DFT results

crystal, space group, system, theory, result, experimental value
B24KN30Rb, P1, -, r²SCAN+rVV10, density 2.19 g/cm³; energy relative to competing phases 28 meV per atom; E_coh per atom 6.52 eV/atom, -
AlBS4Zn, I-4, -, r2SCAN meta-GGA, "r2SCAN-BTE κ_l ∥ a at room temperature 13.29 W/(m K); b-axis lattice thermal conductivity at room temperature from the Boltzmann transport equation with r2SCAN 13.29 W/(m K); κ_ph ∥ c (300 K, BTE, r2SCAN) 16.36 W/(m K); phonon MFP at 50% of cumulative κ_L at room temperature from the Boltzmann transport equation with r2SCAN 200.3 nm; isotopically pure average lattice thermal conductivity at room temperature (r2SCAN, BTE) 14.67 W/(m K); four-phonon (4ph) share of scattering among the phonons responsible for heat transport at room temperature from the Peierls–Boltzmann equation in r2SCAN 5.1 %", -
NaAuO2, I41/amd, -, r2SCAN meta-GGA, density 8.54 g/cm³; energy relative to competing phases -145 meV per atom; E_coh per atom 3.44 eV/atom, -
Cd2Sc, P6_222, (0001) face, r2SCAN meta-GGA, specific surface energy 0.61 J m-2, -
LiFeTi2O6, R3, -, a switching path (energies and Berry phases in r²SCAN+U), ideal switching field 21.1 MV/cm, -
MoO6Pb3, C2/c, "gap: G0W0, wavelength: 193, period: 100, width: 30, height: 150", "Meep, on r²SCAN with the gap of G0W0 from r²SCAN", polarization contrast ratio of the wire grid at a wavelength of 193 nm 38.8 dB; optical transmittance of the wire grid at a wavelength of 193 nm 26 %, -
HfRhBi, P63mc, no spin, r²SCAN+rVV10, E_form -0.50 eV/atom, -
As2InNa, P-42_1m, -, r²SCAN+rVV10, V/N 25.7 Å³/atom, -
V2S5, Fdd2, -, DFT-LDA, TD-DFT reflectivity R at λ = 58.4 nm 5.9 %; TD-DFT reflectivity R at λ = 30.4 nm 0.05 %; TD-DFT optical penetration depth δ_p at λ = 58.4 nm 18.2 nm; TD-DFT optical penetration depth δ_p at λ = 30.4 nm 147.6 nm, -
As3CsGeRb4, Pnma, "temperature: 300, mass of: As, mass: 31.0", "Boltzmann equation in r²SCAN, with As's mass set to 31", "orientation-averaged phonon thermal conductivity at room temperature from the Boltzmann transport equation using r²SCAN and a modified mass for one element 0.42 W/(m K); lattice thermal conductivity along the most conductive direction at room temperature (BTE, r2SCAN, atomic mass of one element changed) 0.53 W/(m K); lattice thermal conductivity along the least conductive direction at room temperature (BTE, r2SCAN, one element's atomic mass modified) 0.31 W/(m K); κ_L,max/κ_L,min at room temperature (r²SCAN, BTE, mass of one element modified) 1.70; direction-averaged κ_L at room temperature without isotope scattering (r2SCAN phonon BTE, modified atomic mass for one element) 0.42 W/(m K); r²SCAN BTE mode-averaged phonon linewidth normalized by frequency at room temperature with mass substitution on one element 5.08 %", -
AlAsSi2, R3m, temperature: 300, "PET-OMAD, anharmonic (SCPH), on a structure that the potential relaxed and DFT didn't", "anharmonicity measure σ^A at room temperature without zero-point motion (SCPH, machine-learned potential) 0.17", -
GeKNbO5, Pna2_1, -, r²SCAN+rVV10, incompressibility 66 GPa, -
Ge2S7Sb2, Fdd2, -, "r²SCAN with the gap of HSE06, with independent particles", optical constant k of the film at 193 nm 1.32; refractive index n of the film at 193 nm 2.30, -
Tc2Y, P6_3/mmc, -, r2SCAN meta-GGA, V/N 18.3 Å³/atom, volume = 18.43 Å³/atom (diffraction)
SrAgInP2, P3m1, -, r2SCAN meta-GGA, density 5.20 g/cm³; energy relative to competing phases 44 meV per atom; E_coh per atom 3.41 eV/atom; density of states at the Fermi energy 0.06 per eV per atom, -
MgB2C2, Cmce, (001) surface, r2SCAN meta-GGA, electron work function 3.73 eV, -